DFT results

As measured, Cu2WO4 (P1) has a volume of 12.58 Å³/atom (diffraction). r2SCAN meta-GGA gives Cu2WO4 (Fmm2) a volume of 13.2 Å³ per atom.
r2SCAN meta-GGA predicts that Cs$_{3}$Cl$_{3}$F$_{4}$ (I4/mcm, No. 140) has a density of 3.61 g/cm³ and a cohesive energy of 2.83 eV/atom.
r2SCAN+rVV10 gives Y$_{4}$BiO$_{4}$I (P4/mmm, No. 123) a magnetic moment of 0.00 μB per atom.
r2SCAN+rVV10 gives KAs(N$_{3}$) (P$\bar{4}$2m, No. 111) a magnetic moment of 0.00 μB per atom.
HSE06 hybrid DFT predicts that CaAg$_{2}$F$_{8}$ (I422, No. 97) has a computed band gap of 3.41 eV.
r2SCAN meta-GGA gives LuU2N3 (I4/mmm) (remark: the magnetic order is undecided) a largest atomic moment of 1.46 μB, a magnetisation of 0.00 T, a size of the spin polarisation at Fermi level of 0.0 % and a lead of parallel spins over the best other order of -1 meV per magnetic atom.
r2SCAN meta-GGA predicts that Li$_{2}$Ba$_{2}$Ca (I4/mmm, No. 139) has a magnetic moment of 0.11 μB per atom.
DFT (PBE) gives ScSi$_{3}$ (Pm$\bar{3}$m, No. 221) a formation energy of -0.20 eV per atom.
DFT (PBE) predicts that Cs$_{6}$GaSb$_{3}$ (P2$_{1}$/m, No. 11) has a magnetic moment of 0.00 μB per atom.
r2SCAN meta-GGA gives Mn2Al3 (P4132) a magnetic moment of 0.00 μB per atom.
r2SCAN meta-GGA predicts that U$_{5}$AlC$_{3}$ (R$\bar{3}$m, No. 166) has a volume of 15.2 Å³ per atom.
rev-vdW-DF2 gives Hf2TeS3 (P-3m1) a density of 6.76 g/cm³ and a states at Fermi level of 0.18 per eV per atom.
r2SCAN meta-GGA predicts that ScB2O4F (Amm2) has a magnetic moment of 0.00 μB per atom.
r2SCAN+rVV10 with independent particles and HSE06's gap, where absorption reaches 1 per μm gives BiSnBr$_{2}$ (P2$_{1}$/m, No. 11) (gap: HSE06, wavelength: 589, thickness: 500) a photon energy at which absorption reaches 1 per μm of 0.77 eV.
HSE06 hybrid DFT gives Hf$_{4}$Ta$_{2}$O$_{13}$ (P$\bar{1}$, No. 2) a volume of 10.6 Å³ per atom.
HSE06 hybrid DFT gives Ag$_{2}$Te$_{4}$IBr (P1, No. 1) a computed least direct gap of 1.87 eV.